First-principles data

Calculations on Nb₆TeS in #200 (superlattice period 1 + 1) with PET-OMAD-S (machine-learned potential) yield a volume per atom of 16.9 Å³ per atom. Calculations on Ta3Nb3Pt2 in R-3 (2 + 2 superlattice) with TASK yield a mean density of states in a window of roughly ±0.4 eV centred on EF of 0.926 states/eV per atom. With DFT-HSE06, we obtain for ScRbS₂ in #160 a volume per atom of 24.4 Å³ per atom. Experiment gives ScRbS2 (R-3m) a volume of 23.98 Å³/atom (293 K, diffraction). Calculations on SnY₂Ge in #38 (superlattice period 1 + 1) with PET-MAD-S 1.6 (machine-learned potential) yield a modulus of rigidity (Hill average) of 44.79 GPa, an E_Hill of 109.5 GPa, a highest zone-center phonon frequency of the computed cell of 189.6 cm^-1, a Poisson's ratio νH in the Hill approximation of 0.223, a longitudinal sound velocity vl (polycrystalline) of 4.559 km/s and a speed of sound (shear waves, polycrystal) of 2.723 km/s. Calculations on MgGa2Se4 in P-42m with DFT-r2SCAN (remark: doubtful) yield a harmonic mean of the directional hole effective masses of 0.839 m₀. With PBEsol+SOC, we obtain for Hf4Fe3Ir in P4/mmm a magnetic moment of 0.10 μ_B/atom. With DFT-PBEsol, we obtain for Pb₂CaSe₃ in #71 an E_form of -1.03 eV atom⁻¹. With DFT-r2SCAN, we obtain for CrTiLi₂Se₄ in #10 a volume per atom of 18.8 Å³ per atom. Calculations on CdPd₂W in #166 with PET-OMAD-S (machine-learned potential) yield a K0 of 177 GPa. With MACE-MPA-0 (machine-learned potential), we obtain for MgCoPtIn in P4/mmm (1 + 1 superlattice) an E_form of -0.28 eV atom⁻¹. With DFT-PBEsol, we obtain for CdZn5Se3S3 in R3 (2 + 2 superlattice) an E_form of -0.70 eV atom⁻¹. With DFT-r2SCAN, we obtain for CsRbBr2Cl4 in R-3m (1 + 1 superlattice) a volume per atom of 32.1 Å³ per atom.